First-principles data

| Compound | Symmetry | System | observed | Method | Result |
|---|---|---|---|---|---|
| GaAlCl4 | Pnna | - | - | DFT (r2SCAN) | formation energy -1.48 eV per atom |
| K2BaHgSb2 | Pmc2_1 | - | - | r²SCAN+rVV10 | bulk modulus 24 GPa |
| ordered Mg0.5Cd0.5I2 | I-4 | (123) face | - | r²SCAN+rVV10 | surface energy 0.26 J/m² |
| Sr3CaO4 | Pm-3m | - | - | DFT (r2SCAN) | shear modulus 64 GPa; Young's modulus 157 GPa |
| AlBO3 | Cmcm | - | AlBO3 (R-3c): bulk modulus 207.2 GPa (synchrotron powder XRD in a diamond anvil cell at room temperature) | DFT (r2SCAN) | bulk modulus 195 GPa |
| C14 Laves phase ScTc2 | - | spin-orbit: if heavy | - | anisotropic Eliashberg theory in r²SCAN | superconducting temperature by anisotropic Eliashberg theory in r2SCAN, with any correction for spin-orbit coupling 19.8 K |
| ordered In0.5Al0.5Sb | Pna2_1 | - | - | r²SCAN+rVV10 | lowest optical vibration at Γ 37 cm⁻¹; highest vibration at Γ, with the longitudinal shift 320 cm⁻¹; polar coupling factor 1/ε∞ − 1/ε0 0.0110 |
| beta-TeO2 | Pbca | - | - | r²SCAN with the gap of HSE06, with independent particles | film's extinction coefficient k at 532 nm 0.00; film's refractive index n at 532 nm 2.28 |